formula	space group	case	theory	remark	result	experiment
Be$_{2}$Zn$_{3}$S$_{5}$	R3m	-	PET-OMAD-S+D3(BJ) (machine-learned potential)	-	cell volume per atom 16.7 Å³/atom	-
Nb$_{4}$W$_{2}$Mo$_{3}$	P$\bar{3}$m1	-	PET-OMat-S (machine-learned potential)	-	c$_{44}$ 86.53 GPa; Hill-averaged Poisson ratio 0.355; aggregate compressional wave velocity V$_{P}$ 5.341 km s⁻¹; polycrystalline transverse sound velocity 2.532 km s⁻¹; elastic Debye temperature θ$_{D}$ 330.5 K	-
copper indium ditelluride	I$\bar{4}$2d	-0.75% strain applied along the [001] axis	DFT-HSE06	-	cell volume per atom 30.5 Å³/atom	unstrained CuInTe2 (I-42d): volume = 29.33 Å³/atom (diffraction)
SiSe2	P-3m1	+2.25% biaxial strain in the (0001) plane, other dimensions held	HSE06+D3	-	calculated E$_{gap}$ 1.25 eV	unstrained SiSe2 (phase not stated): band gap = 2.4 eV
In$_{2}$Al$_{3}$P$_{5}$	R3m	biaxial ε$_{∥}$ = +1%, (0001) plane	TPSS	-	electron effective mass m* 0.36 mₑ	-
SnSi$_{3}$O$_{8}$	C2	-	DFT-r2SCAN	doubtful	hole effective mass (harmonic mean over directions) 4.028 mₑ	-
Co$_{4}$ZnGaN$_{2}$	P$\bar{6}$m2	-	LDA+SOC	-	calculated E$_{gap}$ 0.00 eV	-
BaP2HfO6	R-3m	on the lattice of BaB2HfO6	MACE-MPA-0+D3(BJ) (machine-learned potential)	doubtful: a control may not isolate what it is meant to, or may not be quite as described	Hill shear modulus 27.33 GPa; VRH Young's modulus 74.86 GPa	-
In$_{5}$Ga$_{3}$Te$_{8}$	P3m1	-	r²SCAN+D3(BJ)	-	crystallographic density D$_{x}$ 5.524 g cm⁻³; mean nearest-neighbor separation 2.715 angstrom; lattice parameter along the a axis 4.217 angstrom; c-axis lattice parameter 35.22 angstrom; ⟨d$_{NN}$⟩ (Te site, 3-fold coordination) 2.782 angstrom	-
Mg$_{3}$In$_{2}$Si$_{3}$	Immm	-	PET-OMAD-S (machine-learned potential)	-	frequency of the lowest Γ-point optical mode (negative values denote imaginary frequencies) -37.59 1/cm	-
Sr$_{2}$MgSO$_{6}$	Fm$\bar{3}$m	-	SevenNet-0 (machine-learned potential)	-	Hill shear modulus 76.37 GPa; VRH Young's modulus 195.6 GPa; c$_{11}$ 215.9 GPa; c$_{12}$ 114.7 GPa; c$_{44}$ 100.7 GPa; Hill-averaged Poisson ratio 0.280	-
CaCdO$_{2}$	P4/mmm	-	DFT-HSE06	-	calculated E$_{g}$ (direct) 2.700 eV	Cd0.5Ca0.5O (alloy, Fm-3m): optical gap = 2.83 eV